Computed values

We ran SevenNet-l3i5 (machine-learned potential) on Rb2AuI (R-3m, No. 166) and found that its bulk modulus B0 is 10 GPa.
Experimentally, CuAlO2 (R-3m) has a bulk modulus of 200 GPa (high-pressure X-ray diffraction). We ran PET-OMAD-S (machine-learned potential) on delafossite CuAlO2 (R-3m) and found that its bulk modulus B0 is 180 GPa.
When MoAs2 (C2/m, No. 12) (initialized in the C2/m phase) is calculated with DFT (PBEsol), the bulk modulus B0 is 156 GPa.
We ran DFT-LDA on LaSn3P4 (Pm-3m, No. 221) and found that its bulk modulus B0 is 79 GPa.